First-principles data

VIr3 (Pm-3m) by DFT (PBEsol) => volume 13.7 Å³ per atom [expt.: volume = 13.85 Å³/atom (diffraction)]